Computed values

Calculations on SnHf2S3Se3 (P3m1) (-3% biaxial strain in the (0001) plane) with B3LYP+SOC yield a calculated band gap of 0.68 eV.

With rVV10, we obtain for Mo2WSTe3Se2 (Cm) (+3% biaxial strain in the (001) plane) a calculated band gap of 0.44 eV.

With r2SCAN+rVV10, we obtain for tungsten telluride (R3m) a calculated band gap of 1.07 eV. Experiment gives WTe2 (Pmn21) a band gap of 0.07 eV (nanostructure, 1 layer, micro-focus laser ARPES at 30-40 K).

Calculations on YAlSe3 (P3m1) with r2SCAN+rVV10 yield a calculated band gap of 1.43 eV.

With HSE, we obtain for the calcium manganese fluoride CaMnF6 (R-3) (+1.5% biaxial strain in the (0001) plane, other dimensions held) a calculated band gap of 5.60 eV.

With r2SCAN+rVV10, we obtain for AgHSe (Aem2) (+3% biaxial strain in the (100) plane) a calculated band gap of 1.46 eV.

With GW (G0W0 from HSE06), we obtain for Sc2S2Te (Immm) (+4.5% biaxial strain in the (100) plane, other dimensions held) a calculated band gap of 2.20 eV.

Calculations on ZrHfS2Te2 (Cm) (+1% biaxial strain in the (100) plane) with HISS yield a calculated band gap of 0.71 eV.

With HSE, we obtain for B3 aluminium phosphide (+1.2% uniaxial strain along [111]) a calculated band gap of 2.31 eV. Experimentally, unstrained AlP (F-43m) has a band gap of 2.45 eV (300 K, indirect absorption edge).

Calculations on the magnesium zinc oxide Mg5ZnO6 (R32) with WC yield a calculated band gap of 2.65 eV.

Calculations on Ru2Pt3Ag intermetallic (P4/mmm) (on the lattice of Ru2Ni3Ag) with HSE yield a calculated band gap of 0.00 eV.

Calculations on chalcopyrite CdGeAs2 (I-42d) (-3% uniaxial strain along [110]) with SCAN (remark: doubtful: the gap is so narrow that the bands may be crossed or inverted) yield a calculated band gap of 0.05 eV. As measured, unstrained CdGeAs2 (I-42d) has a band gap of 0.57 eV.

Calculations on Cu6Ge2S (P-62m) with HSE yield a calculated band gap of 0.00 eV.

Calculations on Ti4NiCu intermetallic (P4/mmm) with HSE yield a calculated band gap of 0.00 eV.

Calculations on PZT 50/50 (Cm) (-4.5% biaxial strain in the (010) plane, other dimensions held) with HSE yield a calculated band gap of 3.35 eV.

With HSE, we obtain for Al5PAsSb3 (Imm2) (at 1 GPa) a calculated band gap of 1.54 eV.

With DD-RSH-CAM, we obtain for NaC2Se2 (C2/m) a calculated band gap of 1.77 eV.

Calculations on NbMo4Pt2Ru (P-4m2) with HISS yield a calculated band gap of 0.00 eV.

With HSE06+D3(BJ), we obtain for zirconium ditelluride (R-3m) (-1% biaxial strain in the (0001) plane) a calculated band gap of 0.00 eV.

With HSE12s, we obtain for TaNbCo3Cu (R3m) (+3% biaxial strain in the (0001) plane) a calculated band gap of 0.00 eV.

With r2SCAN+D3(BJ)-ATM, we obtain for the barium strontium oxide BaSrO4 (Pmmn) (2 + 2 superlattice) a calculated band gap of 2.48 eV.

Calculations on the tantalum zirconium titanium nitride Ta2ZrTiN4 (Cmmm) (on the lattice of Hf2ZrTiN4) with r²SCAN yield a calculated band gap of 0.00 eV.

With HSE12, we obtain for indium sulphide (Imm2) (-1% uniaxial strain along [100]) a calculated band gap of 2.21 eV. In experiments on unstrained In2S3 (beta, tetragonal, I41/amd), the band gap is 2.0 eV (single crystal, optical absorption).

With HISS, we obtain for Bi2As2STe5 (R3m) a calculated band gap of 0.81 eV.